Relaxed structures from a DFT study of K on B's site in BP (F-43m)

They can include metastable forms and reference structures, such as a clean host or a free molecule. Learned potentials proposed many of the starting structures, and made any amorphous part.

A periodic cell (B26KP27, charge -2), relaxed in r2SCAN with forces of up to 0.13 eV/Å left:
54
Lattice="-6.8043 0 6.8043 0 6.8043 6.8043 -6.8043 6.8043 0" pbc="T T T"
K -6.811 6.819 0.856
P -3.401 3.404 3.345
P -5.674 5.677 3.354
P -7.934 7.937 3.358
B -2.266 2.271 4.495
B -4.537 4.539 4.493
B -6.803 6.807 4.511
P -5.682 3.394 5.605
P -7.943 5.668 5.633
P -3.392 5.683 5.604
P -10.216 7.93 5.606
P -5.663 7.946 5.633
P -7.924 10.219 5.606
B -4.528 2.284 6.68
B -2.277 4.523 6.678
B -6.794 4.535 6.768
B -9.076 6.816 6.769
B -4.53 6.796 6.768
B -6.812 9.079 6.768
P -7.926 3.389 7.887
P -10.222 5.683 7.888
P -5.664 5.668 7.903
P -7.942 7.946 7.903
P -3.383 7.929 7.888
P -10.205 10.21 7.864
P -5.679 10.224 7.886
P -11.927 8.491 8.374
P -8.481 11.928 8.369
B -9.067 4.542 9.021
B -4.538 4.542 9.049
B -6.803 6.807 9.037
B -9.067 9.073 9.047
B -4.538 9.07 9.021
B -6.807 2.33 9.104
B -11.287 6.803 9.099
B -2.321 6.81 9.102
B -6.798 11.286 9.099
P -7.937 5.671 10.166
P -10.17 7.934 10.199
P -5.668 7.941 10.166
P -12.481 10.247 10.202
P -7.928 10.173 10.199
P -10.241 12.485 10.202
B -6.782 4.547 11.309
B -9.065 6.828 11.302
B -4.543 6.784 11.306
B -11.33 9.084 11.332
B -6.824 9.068 11.305
B -9.079 11.333 11.331
P -7.955 7.956 12.37
P -12.458 12.464 12.381
P -10.203 10.208 12.469
B -9.055 9.059 13.539
B -11.353 11.356 13.539

A periodic cell (B26KP27), relaxed in r2SCAN:
54
Lattice="-6.8043 0 6.8043 0 6.8043 6.8043 -6.8043 6.8043 0" pbc="T T T"
K -6.807 6.814 0.867
P -3.4 3.405 3.328
P -5.691 5.694 3.327
P -7.915 7.919 3.328
B -2.254 2.259 4.454
B -4.548 4.55 4.454
B -6.803 6.807 4.5
P -5.673 3.431 5.599
P -7.933 5.675 5.634
P -3.432 5.678 5.596
P -10.175 7.935 5.597
P -5.672 7.938 5.634
P -7.933 10.183 5.599
B -4.496 2.306 6.637
B -2.309 4.501 6.638
B -6.791 4.546 6.773
B -9.063 6.817 6.772
B -4.543 6.796 6.773
B -6.815 9.068 6.772
P -7.921 3.402 7.885
P -10.208 5.687 7.884
P -5.672 5.676 7.914
P -7.934 7.938 7.913
P -3.397 7.926 7.885
P -5.683 10.211 7.884
P -10.205 10.209 8.041
P -11.982 8.433 8.2
P -8.427 11.984 8.2
B -9.064 4.545 9.022
B -4.541 9.068 9.022
B -6.762 2.35 9.078
B -4.573 4.575 9.113
B -11.266 6.845 9.077
B -6.803 6.807 9.053
B -2.341 6.767 9.078
B -9.034 9.038 9.112
B -6.843 11.265 9.076
P -7.941 5.67 10.172
P -10.166 7.919 10.245
P -5.665 7.944 10.172
P -7.914 10.166 10.246
P -12.498 10.253 10.248
P -10.246 12.498 10.245
B -6.806 4.563 11.327
B -9.054 6.804 11.319
B -4.553 6.81 11.32
B -11.331 9.085 11.346
B -6.8 9.053 11.324
B -9.08 11.333 11.346
P -7.961 7.96 12.382
P -12.451 12.462 12.388
P -10.205 10.208 12.488
B -9.053 9.057 13.553
B -11.356 11.36 13.552

A periodic cell (B26KP27, atomic moments summing to 1.1 μB), relaxed in r2SCAN with forces of up to 0.12 eV/Å left:
54
Lattice="-6.8043 0 6.8043 0 6.8043 6.8043 -6.8043 6.8043 0" pbc="T T T"
K -6.806 6.811 0.827
P -3.401 3.404 3.341
P -5.681 5.684 3.356
P -7.926 7.93 3.357
B -2.264 2.269 4.482
B -4.538 4.54 4.482
B -6.803 6.807 4.513
P -5.676 3.412 5.612
P -7.939 5.67 5.637
P -3.409 5.68 5.611
P -10.197 7.933 5.611
P -5.667 7.944 5.637
P -7.93 10.202 5.612
B -4.509 2.298 6.682
B -2.293 4.511 6.682
B -6.795 4.539 6.771
B -9.071 6.814 6.771
B -4.535 6.799 6.771
B -6.811 9.074 6.771
P -7.921 3.396 7.889
P -10.215 5.688 7.889
P -5.669 5.673 7.902
P -7.937 7.94 7.901
P -3.391 7.925 7.889
P -10.205 10.209 7.934
P -5.685 10.217 7.888
P -11.965 8.451 8.315
P -8.445 11.966 8.314
B -9.072 4.538 9.019
B -6.803 6.807 9.037
B -4.534 9.076 9.019
B -6.793 2.334 9.095
B -4.553 4.556 9.066
B -11.279 6.816 9.094
B -2.327 6.798 9.095
B -9.053 9.058 9.066
B -6.813 11.28 9.094
P -7.943 5.666 10.151
P -10.165 7.939 10.219
P -5.663 7.947 10.151
P -7.934 10.168 10.219
P -12.477 10.251 10.22
P -10.246 12.479 10.22
B -6.815 4.554 11.308
B -9.057 6.795 11.306
B -4.55 6.818 11.307
B -11.329 9.086 11.341
B -6.791 9.061 11.307
B -9.081 11.331 11.341
P -7.965 7.967 12.329
P -12.448 12.453 12.332
P -10.205 10.209 12.485
B -9.046 9.051 13.56
B -11.364 11.367 13.56

A periodic cell (B26KP27, charge +2), relaxed in r2SCAN with forces of up to 0.15 eV/Å left:
54
Lattice="-6.8043 0 6.8043 0 6.8043 6.8043 -6.8043 6.8043 0" pbc="T T T"
B -4.54 4.528 0.04
B -2.287 0.018 2.271
B -0.03 2.26 2.271
B -6.758 4.528 2.269
B -2.271 4.506 2.258
B -4.526 6.74 2.278
P -3.404 3.382 3.39
P -5.671 5.662 3.413
P -7.938 7.915 3.401
B -4.536 0.037 4.517
B -4.539 4.503 4.535
B -0.042 4.515 4.515
B -2.294 6.718 4.505
B -6.809 6.791 4.536
B -9.075 9.062 4.533
B -4.555 9.072 4.553
P -5.681 3.386 5.674
P -3.423 5.649 5.672
P -7.942 5.66 5.658
P -10.197 7.924 5.67
P -5.681 7.925 5.659
P -7.94 10.184 5.67
K -6.909 0.169 6.759
B -4.523 2.265 6.783
B -6.812 4.525 6.796
B -2.28 4.51 6.779
B -9.071 6.789 6.801
B -4.55 6.791 6.796
B -6.806 9.058 6.801
B -2.3 9.077 6.817
P -7.933 3.384 7.913
P -10.195 5.66 7.931
P -5.683 5.66 7.918
P -7.939 7.925 7.919
P -3.416 7.917 7.917
P -5.678 10.187 7.928
P -10.212 10.198 7.969
P -12.122 8.233 8.285
P -8.249 12.146 8.256
B -4.566 4.538 9.073
B -6.812 6.791 9.055
B -9.054 9.056 9.066
B -4.535 9.06 9.064
P -7.942 5.651 10.168
P -5.68 7.925 10.17
P -10.192 7.957 10.222
P -12.49 10.203 10.208
P -7.945 10.2 10.206
P -10.232 12.452 10.216
B -6.773 9.074 11.302
B -9.082 11.334 11.355
P -8.392 8.342 11.994
P -12.172 12.163 12.148
P -10.229 10.212 12.5

A periodic cell (B26KP27, charge +2, atomic moments summing to 1.2 μB), relaxed in r2SCAN with forces of up to 0.51 eV/Å left:
54
Lattice="-6.8043 0 6.8043 0 6.8043 6.8043 -6.8043 6.8043 0" pbc="T T T"
B -2.271 2.275 0.004
B -4.532 4.535 0.005
K -6.797 6.83 0.498
P -5.695 5.698 3.344
P -7.911 7.915 3.345
P -3.4 3.405 3.357
B -4.535 0.042 4.518
B -6.761 2.27 4.519
B -2.254 2.259 4.473
B -4.548 4.55 4.472
B -0.038 4.542 4.524
B -6.803 6.806 4.512
B -2.265 6.767 4.52
B -9.074 4.534 4.554
B -4.532 9.078 4.553
P -5.665 3.437 5.632
P -7.93 5.679 5.649
P -3.436 5.671 5.63
P -10.17 7.942 5.629
P -5.676 7.934 5.649
P -7.941 10.176 5.632
B -4.497 2.305 6.685
B -2.306 4.503 6.688
B -6.795 4.549 6.785
B -9.061 6.812 6.785
B -4.545 6.8 6.785
B -6.811 9.064 6.786
P -7.919 3.414 7.906
P -10.196 5.689 7.907
P -5.673 5.677 7.921
P -7.934 7.936 7.921
P -3.409 7.924 7.906
P -5.686 10.199 7.906
P -10.207 10.207 8.024
P -12.023 8.39 8.225
P -8.394 12.019 8.232
B -9.069 4.539 9.045
B -4.535 9.074 9.045
B -6.784 2.318 9.073
B -4.567 4.567 9.101
B -11.294 6.822 9.072
B -6.803 6.806 9.057
B -2.313 6.789 9.074
B -9.042 9.043 9.102
B -6.822 11.296 9.071
P -7.937 5.673 10.172
P -10.187 7.934 10.231
P -5.668 7.94 10.171
P -12.482 10.23 10.233
P -7.931 10.189 10.23
P -10.225 12.48 10.23
P -8.137 8.144 12.228
P -12.276 12.283 12.237
P -10.206 10.209 12.49

A periodic cell (B26KP27, charge +4), relaxed in r2SCAN with forces of up to 0.19 eV/Å left:
54
Lattice="-6.8043 0 6.8043 0 6.8043 6.8043 -6.8043 6.8043 0" pbc="T T T"
B -2.295 2.279 0.079
B -4.525 4.511 0.07
B -2.292 0.047 2.275
B -4.545 2.265 2.298
B -0.06 2.272 2.272
B -6.77 4.516 2.276
B -2.279 4.531 2.3
B -4.537 6.749 2.27
P -3.412 3.398 3.416
P -5.685 5.666 3.417
P -7.945 7.93 3.42
B -4.532 0.014 4.523
B -6.789 2.274 4.53
B -2.278 2.266 4.542
B -4.542 4.532 4.542
B -0.028 4.517 4.525
B -6.815 6.797 4.536
B -2.287 6.781 4.527
B -4.557 9.049 4.515
P -5.692 3.418 5.675
P -7.943 5.668 5.659
P -3.427 5.683 5.676
P -10.197 7.915 5.673
P -5.686 7.925 5.658
P -7.931 10.183 5.677
B -4.546 2.261 6.761
B -6.823 4.54 6.799
B -2.282 4.528 6.765
B -9.071 6.79 6.797
B -4.558 6.806 6.799
B -6.804 9.055 6.799
P -7.948 3.436 7.94
P -10.177 5.666 7.934
P -5.689 5.671 7.912
P -7.938 7.923 7.911
P -3.453 7.931 7.937
P -10.215 10.198 7.935
P -5.682 10.164 7.936
P -12.175 8.248 8.263
P -8.275 12.152 8.278
B -4.556 4.537 9.036
B -9.073 9.052 9.038
B -6.813 6.798 9.051
P -7.924 5.688 10.19
P -5.701 7.91 10.188
P -10.22 7.954 10.171
P -12.457 10.193 10.172
P -7.974 10.197 10.175
P -10.211 12.435 10.171
B -9.068 11.343 11.322
P -8.328 8.321 12.139
P -12.081 12.068 12.111
P -10.215 10.195 12.402
K -6.799 6.754 13.511

A periodic cell (B26KP27, charge -1, atomic moments summing to 0.5 μB), relaxed in r2SCAN with forces of up to 0.17 eV/Å left:
54
Lattice="-6.8043 0 6.8043 0 6.8043 6.8043 -6.8043 6.8043 0" pbc="T T T"
K -6.811 6.817 0.872
P -3.4 3.405 3.343
P -5.681 5.687 3.348
P -7.923 7.929 3.35
B -2.258 2.266 4.482
B -4.542 4.545 4.482
B -6.802 6.807 4.514
P -5.677 3.412 5.609
P -7.937 5.672 5.64
P -3.409 5.681 5.607
P -10.195 7.934 5.609
P -5.667 7.943 5.64
P -7.927 10.204 5.61
B -4.511 2.296 6.671
B -2.29 4.515 6.671
B -6.793 4.539 6.777
B -9.071 6.816 6.777
B -4.533 6.798 6.777
B -6.811 9.076 6.777
P -7.925 3.394 7.892
P -10.217 5.684 7.892
P -5.667 5.673 7.912
P -7.937 7.943 7.911
P -3.387 7.93 7.893
P -10.204 10.21 7.948
P -5.678 10.221 7.891
P -11.953 8.465 8.306
P -8.453 11.956 8.304
B -9.065 4.544 9.027
B -6.802 6.808 9.05
B -4.538 9.07 9.027
B -6.787 2.34 9.101
B -4.552 4.557 9.082
B -11.278 6.821 9.097
B -2.328 6.793 9.1
B -9.052 9.058 9.082
B -6.815 11.278 9.097
P -7.938 5.671 10.174
P -10.165 7.926 10.228
P -5.665 7.944 10.174
P -7.919 10.168 10.229
P -12.487 10.252 10.232
P -10.244 12.492 10.23
B -6.794 4.557 11.325
B -9.057 6.816 11.318
B -4.547 6.799 11.32
B -11.33 9.085 11.343
B -6.81 9.059 11.323
B -9.077 11.334 11.343
P -7.952 7.951 12.386
P -12.458 12.47 12.391
P -10.204 10.209 12.482
B -9.051 9.056 13.549
B -11.356 11.362 13.549

A periodic cell (B26KP27, charge +1, atomic moments summing to 0.6 μB), relaxed in r2SCAN with forces of up to 0.19 eV/Å left:
54
Lattice="-6.8043 0 6.8043 0 6.8043 6.8043 -6.8043 6.8043 0" pbc="T T T"
K -6.809 6.815 0.867
P -3.4 3.405 3.336
P -5.691 5.696 3.342
P -7.914 7.92 3.344
B -2.255 2.262 4.463
B -4.545 4.55 4.462
B -6.802 6.808 4.513
B -9.08 4.528 4.554
P -5.668 3.435 5.613
P -7.932 5.676 5.644
P -3.433 5.676 5.61
P -10.171 7.939 5.611
P -5.672 7.939 5.644
P -7.936 10.18 5.614
B -4.488 2.312 6.662
B -2.312 4.499 6.661
B -6.792 4.545 6.78
B -9.064 6.815 6.78
B -4.541 6.8 6.779
B -6.812 9.07 6.78
P -7.917 3.401 7.894
P -10.21 5.69 7.893
P -5.671 5.678 7.913
P -7.933 7.937 7.913
P -3.395 7.923 7.893
P -5.686 10.214 7.893
P -10.203 10.21 8.045
P -11.981 8.433 8.236
P -8.424 11.988 8.233
B -9.07 4.539 9.022
B -4.534 9.075 9.022
B -6.765 2.348 9.089
B -4.572 4.577 9.111
B -11.267 6.84 9.088
B -6.802 6.808 9.05
B -2.338 6.774 9.09
B -9.032 9.038 9.111
B -6.837 11.269 9.087
P -7.944 5.665 10.157
P -5.659 7.95 10.157
P -10.161 7.934 10.252
P -7.925 10.164 10.253
P -12.483 10.257 10.255
P -10.247 12.486 10.254
B -6.831 4.564 11.327
B -9.048 6.779 11.322
B -4.556 6.836 11.323
B -6.772 9.052 11.325
B -11.328 9.087 11.358
P -7.954 7.957 12.342
P -12.458 12.466 12.346
P -10.204 10.21 12.502
B -9.038 9.044 13.573
B -11.37 11.375 13.572

A periodic cell (B26KP27, charge +3, atomic moments summing to 0.6 μB), relaxed in r2SCAN with forces of up to 0.19 eV/Å left:
54
Lattice="-6.8043 0 6.8043 0 6.8043 6.8043 -6.8043 6.8043 0" pbc="T T T"
B -2.291 2.272 0.049
B -4.529 4.516 0.046
B -2.292 0.036 2.274
B -4.542 2.269 2.273
B -0.048 2.27 2.273
B -6.777 4.519 2.274
B -2.281 4.523 2.273
B -4.531 6.756 2.274
P -3.412 3.396 3.399
P -5.685 5.67 3.41
P -7.943 7.925 3.41
B -4.535 0.039 4.516
B -6.777 2.269 4.517
B -2.278 2.268 4.533
B -4.545 4.524 4.534
B -0.045 4.52 4.515
B -6.814 6.797 4.536
B -2.286 6.754 4.518
B -4.551 9.061 4.542
P -5.688 3.409 5.672
P -7.943 5.667 5.659
P -3.429 5.67 5.671
P -10.197 7.925 5.67
P -5.685 7.927 5.659
P -7.939 10.187 5.672
B -4.537 2.268 6.768
B -6.818 4.537 6.798
B -2.287 4.522 6.769
B -9.072 6.794 6.797
B -4.555 6.801 6.798
B -6.809 9.058 6.798
P -7.941 3.414 7.927
P -10.192 5.669 7.926
P -5.686 5.668 7.915
P -7.941 7.926 7.915
P -3.437 7.925 7.928
P -5.687 10.181 7.926
P -10.216 10.199 7.96
P -12.159 8.252 8.266
P -8.28 12.145 8.272
B -4.563 4.542 9.057
B -6.814 6.797 9.051
B -9.064 9.051 9.057
P -7.937 5.672 10.173
P -5.69 7.923 10.172
P -10.209 7.951 10.198
P -12.471 10.201 10.196
P -7.96 10.195 10.196
P -10.223 12.444 10.198
B -9.075 11.335 11.346
P -8.32 8.298 12.103
P -12.098 12.091 12.088
P -10.215 10.197 12.472
K -6.805 6.777 13.553

A periodic cell (B26KP27, charge +2, atomic moments summing to 1.1 μB), relaxed in r2SCAN with forces of up to 0.17 eV/Å left:
54
Lattice="-6.8043 0 6.8043 0 6.8043 6.8043 -6.8043 6.8043 0" pbc="T T T"
B -2.289 2.289 0.009
B -4.535 4.534 0.027
K -0.222 0.227 0.336
P -3.392 3.393 3.376
P -5.681 5.685 3.373
P -7.91 7.91 3.369
B -4.537 0.027 4.537
B -6.748 2.274 4.515
B -2.251 2.252 4.498
B -4.536 4.534 4.498
B -0.029 4.538 4.54
B -2.273 6.743 4.516
B -6.798 6.796 4.526
B -9.073 4.538 4.556
B -4.537 9.078 4.558
P -10.172 7.931 5.648
P -7.932 10.172 5.65
P -5.66 3.422 5.654
P -7.928 5.672 5.659
P -3.427 5.662 5.653
P -5.674 7.928 5.656
B -4.499 2.284 6.725
B -2.291 4.499 6.721
B -6.793 4.541 6.796
B -9.059 6.802 6.799
B -4.542 6.798 6.795
B -6.801 9.059 6.8
P -7.916 3.404 7.914
P -10.186 5.675 7.924
P -5.67 5.671 7.928
P -7.929 7.93 7.925
P -3.407 7.918 7.913
P -5.671 10.187 7.922
P -10.199 10.203 8.005
P -12.039 8.328 8.257
P -8.332 12.038 8.252
B -6.785 2.305 9.091
B -9.063 4.525 9.059
B -4.555 4.558 9.098
B -11.311 6.78 9.076
B -6.801 6.8 9.064
B -2.304 6.79 9.089
B -9.042 9.047 9.092
B -4.526 9.065 9.06
B -6.779 11.312 9.073
P -7.929 5.661 10.177
P -10.196 7.942 10.222
P -5.664 7.928 10.179
P -12.474 10.229 10.237
P -7.931 10.2 10.221
P -10.223 12.475 10.236
P -8.292 8.287 12.07
P -12.304 12.303 12.297
P -10.219 10.223 12.49

A periodic cell (B26KP27, charge +2, atomic moments summing to 1.1 μB), relaxed in r2SCAN with forces of up to 0.22 eV/Å left:
54
Lattice="-6.8043 0 6.8043 0 6.8043 6.8043 -6.8043 6.8043 0" pbc="T T T"
K -6.837 6.808 0.176
B -0.053 2.297 2.278
B -2.315 4.54 2.26
B -4.559 6.8 2.277
P -3.45 3.406 3.38
P -5.732 5.69 3.377
P -7.967 7.926 3.378
B -2.311 2.266 4.506
B -4.589 4.544 4.508
B -0.092 4.53 4.525
B -6.85 6.806 4.529
B -2.326 6.763 4.522
B -4.582 9.079 4.56
P -5.715 3.428 5.66
P -7.979 5.68 5.664
P -3.474 5.674 5.657
P -10.229 7.942 5.661
P -5.721 7.936 5.66
P -7.99 10.185 5.659
B -4.56 2.294 6.739
B -2.339 4.519 6.736
B -6.846 4.549 6.801
B -9.109 6.812 6.803
B -4.591 6.807 6.801
B -6.852 9.068 6.8
B -2.327 9.091 6.834
B -4.57 11.331 6.834
P -7.971 3.415 7.924
P -10.245 5.687 7.923
P -5.719 5.678 7.931
P -7.982 7.943 7.932
P -3.456 7.932 7.922
P -5.729 10.202 7.924
P -10.253 10.212 7.999
P -8.368 12.1 8.237
P -12.125 8.338 8.257
B -4.601 4.565 9.096
B -6.85 6.809 9.065
B -2.335 6.82 9.079
B -9.098 9.058 9.096
B -4.582 9.076 9.063
B -6.844 11.323 9.079
P -7.983 5.677 10.183
P -10.247 7.94 10.226
P -5.721 7.942 10.184
P -12.527 10.22 10.225
P -7.974 10.205 10.222
P -10.254 12.486 10.225
B -4.573 6.853 11.324
B -6.812 9.086 11.328
B -9.114 11.345 11.361
P -8.296 8.246 12.148
P -12.208 12.166 12.14
P -10.251 10.213 12.499

A periodic cell (B26KP27, charge +1, atomic moments summing to 0.6 μB), relaxed in r2SCAN with forces of up to 0.18 eV/Å left:
54
Lattice="-6.8043 0 6.8043 0 6.8043 6.8043 -6.8043 6.8043 0" pbc="T T T"
K -6.428 6.445 0.49
P -3.396 3.416 3.343
P -5.679 5.7 3.342
P -7.911 7.929 3.34
B -4.516 0.068 4.484
B -2.249 2.277 4.47
B -9.054 4.528 4.529
B -4.536 4.556 4.472
B -6.795 6.815 4.5
P -5.667 3.431 5.61
P -7.921 5.679 5.629
P -3.414 5.69 5.61
P -5.663 7.943 5.631
P -10.168 7.953 5.623
P -7.934 10.195 5.628
B -4.502 2.312 6.689
B -2.295 4.527 6.693
B -6.789 4.548 6.771
B -9.05 6.817 6.768
B -4.532 6.809 6.772
B -6.8 9.072 6.77
P -7.929 3.412 7.882
P -10.188 5.695 7.888
P -5.667 5.684 7.898
P -7.926 7.944 7.906
P -3.394 7.949 7.883
P -5.677 10.21 7.888
P -10.2 10.217 7.989
P -12.059 8.397 8.226
P -8.377 12.086 8.229
B -6.814 2.304 9.04
B -9.061 4.548 9.028
B -6.792 6.812 9.043
B -2.285 6.835 9.042
B -4.529 9.083 9.027
B -4.558 4.571 9.069
B -11.269 6.841 9.083
B -9.036 9.056 9.085
B -6.825 11.287 9.085
P -7.942 5.689 10.159
P -10.15 7.929 10.233
P -5.668 7.962 10.158
P -12.471 10.221 10.201
P -7.906 10.166 10.232
P -10.2 12.478 10.197
B -6.848 4.54 11.292
B -9.041 6.812 11.329
B -11.318 9.076 11.334
B -6.794 9.055 11.332
P -12.124 12.15 12.05
P -7.925 7.94 12.416
P -10.158 10.176 12.47
B -9.028 9.046 13.566
B -11.288 11.309 13.568

A periodic cell (B63KP64), relaxed in r2SCAN:
128
Lattice="-9.0723 0 9.0723 0 9.0723 9.0723 -9.0723 9.0723 0" pbc="T T T"
B -4.54 4.537 0.006
K -9.09 9.093 0.801
B -2.26 4.534 2.272
B -4.538 6.812 2.272
P -3.399 3.4 3.398
P -5.672 5.674 3.398
P -7.951 7.952 3.411
P -10.19 10.191 3.404
B -4.536 4.534 4.535
B -6.807 6.806 4.532
B -2.266 6.805 4.539
B -11.335 11.334 4.53
B -9.068 4.517 4.565
B -11.352 6.793 4.574
B -13.626 9.076 4.566
B -9.072 9.07 4.559
B -4.517 9.066 4.569
B -6.794 11.349 4.572
B -9.076 13.626 4.572
P -5.67 3.403 5.668
P -7.94 5.678 5.673
P -3.401 5.67 5.67
P -10.209 7.937 5.689
P -5.674 7.941 5.676
P -12.468 10.207 5.675
P -7.935 10.21 5.688
P -10.206 12.47 5.677
B -11.338 4.527 6.827
B -6.802 4.543 6.801
B -13.617 6.804 6.827
B -9.07 6.803 6.817
B -4.541 6.8 6.804
B -11.341 9.073 6.818
B -6.805 9.069 6.818
B -13.6 11.341 6.801
B -9.074 11.338 6.818
B -4.528 11.335 6.827
B -11.344 13.598 6.804
B -6.806 13.616 6.827
P -7.944 3.42 7.921
P -10.206 5.673 7.95
P -5.675 5.675 7.942
P -12.476 7.941 7.95
P -3.415 7.945 7.928
P -14.733 10.2 7.919
P -10.206 10.206 7.95
P -12.472 12.47 7.942
P -10.2 14.73 7.924
P -7.94 7.941 7.95
P -5.672 10.207 7.95
P -7.939 12.475 7.95
B -6.744 2.329 8.997
B -2.333 6.735 9.007
B -9.064 4.539 9.079
B -4.536 4.535 9.062
B -11.339 6.806 9.084
B -6.805 6.803 9.082
B -13.607 9.081 9.079
B -9.073 9.071 9.087
B -4.54 9.062 9.081
B -11.34 11.338 9.083
B -6.808 11.336 9.085
B -9.081 13.603 9.081
P -10.195 3.403 10.205
P -12.475 5.673 10.211
P -7.937 5.676 10.218
P -10.207 7.939 10.22
P -5.675 7.936 10.219
P -14.746 7.953 10.205
P -12.469 10.209 10.218
P -7.939 10.207 10.22
P -3.399 10.195 10.204
P -14.711 12.506 10.238
P -10.209 12.469 10.218
P -5.671 12.476 10.211
P -12.515 14.701 10.24
P -7.949 14.745 10.204
P -16.515 10.705 10.589
P -10.683 16.52 10.578
B -4.533 11.331 11.343
B -6.811 13.608 11.344
B -9.071 6.804 11.352
B -15.802 9.101 11.403
B -11.339 9.071 11.353
B -6.806 9.068 11.351
B -13.586 11.336 11.368
B -9.074 11.336 11.352
B -18.111 11.417 11.401
B -15.878 13.628 11.369
B -11.342 13.581 11.368
B -9.094 15.805 11.399
B -13.63 15.873 11.369
B -11.41 18.11 11.399
P -10.205 5.672 12.485
P -12.475 7.941 12.485
P -7.939 7.939 12.486
P -14.693 10.208 12.543
P -10.206 10.206 12.487
P -5.67 10.206 12.482
P -17.008 12.529 12.546
P -12.471 12.467 12.503
P -7.94 12.475 12.482
P -14.75 14.749 12.501
P -10.216 14.694 12.541
P -12.529 17.008 12.546
B -9.071 9.07 13.617
B -11.335 11.33 13.63
B -6.806 11.337 13.609
B -13.608 13.607 13.63
B -15.883 15.878 13.627
P -10.206 7.937 14.747
P -7.934 10.207 14.745
P -10.2 12.481 14.75
P -12.479 10.194 14.756
P -14.737 12.481 14.777
P -17.02 14.742 14.754
P -12.481 14.738 14.778
P -14.74 17.016 14.75
B -11.352 9.075 15.859
B -9.073 11.357 15.852
B -18.137 15.863 15.857
B -15.861 18.132 15.851
P -10.284 10.3 16.89
P -16.952 16.955 16.914
P -12.481 12.481 17.041
P -14.741 14.743 17.043
B -11.343 11.344 18.129
B -15.878 15.879 18.134

A periodic cell (B63KP64, charge +1, atomic moments summing to 0.6 μB), relaxed in r2SCAN:
128
Lattice="-9.0723 0 9.0723 0 9.0723 9.0723 -9.0723 9.0723 0" pbc="T T T"
B -2.251 2.253 0.002
B -4.538 4.537 0.018
B -6.82 6.821 0.013
K -9.03 9.049 0.805
B -4.531 2.26 2.271
B -6.81 4.539 2.274
B -2.261 4.53 2.273
B -4.539 6.809 2.275
P -3.398 3.399 3.4
P -5.673 5.674 3.402
P -7.952 7.954 3.419
P -10.186 10.189 3.408
B -6.801 2.271 4.532
B -4.536 4.533 4.535
B -6.806 6.806 4.535
B -2.273 6.8 4.535
B -11.334 11.334 4.529
B -9.064 4.515 4.57
B -11.351 6.792 4.581
B -13.627 9.084 4.57
B -9.072 9.071 4.565
B -4.514 9.064 4.577
B -6.795 11.352 4.579
B -9.086 13.629 4.578
P -5.669 3.405 5.668
P -7.94 5.678 5.678
P -3.405 5.669 5.67
P -10.209 7.938 5.695
P -5.676 7.941 5.68
P -12.465 10.208 5.677
P -7.935 10.211 5.694
P -10.209 12.468 5.681
B -6.788 0.017 6.774
B -4.525 2.272 6.798
B -11.335 4.528 6.831
B -6.801 4.542 6.802
B -13.618 6.809 6.832
B -9.07 6.804 6.821
B -4.544 6.797 6.804
B -0.018 6.79 6.782
B -11.34 9.074 6.821
B -6.806 9.069 6.821
B -2.282 9.065 6.787
B -9.075 11.339 6.821
B -4.528 11.335 6.832
B -11.35 13.596 6.804
B -6.811 13.617 6.833
P -7.944 3.422 7.926
P -5.677 5.676 7.945
P -3.423 7.943 7.93
P -14.723 10.207 7.924
P -12.473 12.47 7.947
P -10.21 14.723 7.93
P -10.205 5.674 7.954
P -12.473 7.944 7.954
P -7.94 7.941 7.955
P -10.206 10.208 7.954
P -5.674 10.206 7.954
P -7.942 12.474 7.955
B -6.741 2.33 8.998
B -2.338 6.736 9.007
B -9.062 4.541 9.083
B -4.538 4.537 9.063
B -11.338 6.806 9.087
B -6.806 6.803 9.086
B -13.603 9.083 9.083
B -9.073 9.071 9.089
B -4.543 9.061 9.084
B -11.341 11.34 9.086
B -6.808 11.337 9.088
B -9.084 13.603 9.084
P -10.187 3.402 10.21
P -12.473 5.674 10.216
P -7.936 5.677 10.222
P -10.207 7.94 10.222
P -5.678 7.937 10.222
P -14.741 7.961 10.215
P -12.468 10.212 10.222
P -7.941 10.208 10.221
P -3.4 10.189 10.207
P -10.211 12.47 10.222
P -5.672 12.475 10.214
P -7.96 14.744 10.213
P -14.709 12.509 10.254
P -12.52 14.7 10.253
P -16.503 10.707 10.592
P -10.687 16.526 10.571
B -9.073 6.804 11.353
B -15.794 9.105 11.413
B -11.34 9.071 11.354
B -6.807 9.07 11.352
B -13.582 11.338 11.376
B -9.075 11.338 11.353
B -18.105 11.418 11.404
B -15.882 13.631 11.377
B -11.342 13.583 11.376
B -9.104 15.802 11.411
B -13.634 15.876 11.375
B -11.41 18.111 11.4
P -10.207 5.671 12.482
P -12.477 7.942 12.484
P -7.941 7.941 12.484
P -10.208 10.208 12.485
P -5.67 10.207 12.479
P -12.47 12.47 12.509
P -7.94 12.477 12.481
P -14.751 14.75 12.507
P -14.687 10.215 12.554
P -17.009 12.533 12.557
P -10.216 14.69 12.553
P -12.527 17.002 12.551
B -9.074 9.072 13.613
B -11.335 11.331 13.633
B -13.61 13.61 13.637
B -15.888 15.882 13.629
P -10.216 7.936 14.734
P -7.936 10.218 14.731
P -14.739 17.012 14.748
P -12.479 10.199 14.757
P -14.736 12.483 14.783
P -10.202 12.482 14.751
P -17.017 14.74 14.754
P -12.482 14.738 14.783
B -9.069 11.358 15.852
P -16.915 16.921 16.85
P -10.27 10.276 16.879
P -12.473 12.475 17.039
P -14.744 14.745 17.04
